DFT results

Compound	Space group	System	Theory	Remark	Theoretical band gap [eV]	experiment
vacancy-ordered double perovskite Rb2TeBr6	Fm-3m	-	PBE	-	2.05	optical gap 2.07 eV (powder, UV-visible absorption edge)
WMoS4	-	sheet	PBE	-	1.70	-
CsAg₃O₂	P-3m1, trigonal	-	PBE	-	1.37	-
rock salt MgS	-	-	HSE06	-	3.77	-
AlB₅P₆	Amm2, orthorhombic	2 GPa	PBE+D3(BJ)	-	0.00	-
ordered Mg₀.₂₅Zn₀.₇₅Te	Pm, monoclinic	-	PBEsol	-	1.26	Mg0.25Zn0.75Te (alloy, F-43m): band gap 2.4 eV (UV-vis-NIR transmittance)
GaTe	-	atomically thin sheet	PBE	-	1.41	-
Ta₃Si₄As₂	C222, orthorhombic	-	LDA	-	0.00	-
wurtzite Si₀.₅Ge₀.₅	-	-	PBE	-	0.46	Si0.5Ge0.5 (alloy, amorphous): optical gap 1.43 eV (film, hydrogenated a-Si,Ge:H, about 50 at.% Ge, magnetron sputtered, Tauc plot)
HfSnO₄	Cmmm, orthorhombic	uniaxial ε_[001] = +1%, ε⊥ = 0	PBE0@PBE	-	4.54	-
FeSi-type RuSi	P213	-	PBEsol	-	0.22	band gap 0.26 eV (electrical transport)
Li₃PS₂Se₂	Fmm2, orthorhombic	-1.5% [001] uniaxial strain	HSE06@PBE	doubtful: the step to a band edge, which was taken from another method's bands, may not hold here	2.76	-
Fe₉PtPd₂	Cmmm, orthorhombic	[100]–[010] shear strain: +5.4%	PBEsol	-	0.00	-
W4PI	P4mm	-	optB88-vdW	-	0.00	-
Ag₂PdSn	Pm, monoclinic	(001) plane strained biaxially by +1%	PBE	-	0.00	-
Ag₃As	Pmm2, orthorhombic	(001) plane strained biaxially by +2%	r²SCAN	-	0.00	-